First-principles data

When rhombohedral BaTiO3 (space group R3m) is calculated with PBEsol, the lattice parameter a is 5.658 angstrom, the unit-cell parameter c is 6.956 angstrom, the D<sub>calc</sub> is 6.025 g cm⁻³, the mean nearest-neighbor separation is 2.061 angstrom, the shortest bond length from O to its first coordination sphere is 1.883 angstrom and the first-shell O bond distance (max.) is 1.883 angstrom. In experiments on it, a = 5.655, c = 6.953 Å (diffraction). In experiments on BaTiO3 (P4mm), the density is 6 g/cm³ (300 K).